DFT results

* cubic TiSrO<sub>3</sub>, La<sub>Sr</sub> defect, on 1 of 8 sublattice sites: RPBE calculated max. energy gap near E<sub>F</sub> 2.022 eV, calculated occupied-unoccupied gap 0.000 eV; vs expt.: TiSrO3 (Pm-3m): band gap 3.26 eV (an indirect gap, at a low temperature, by optical absorption, on a single crystal)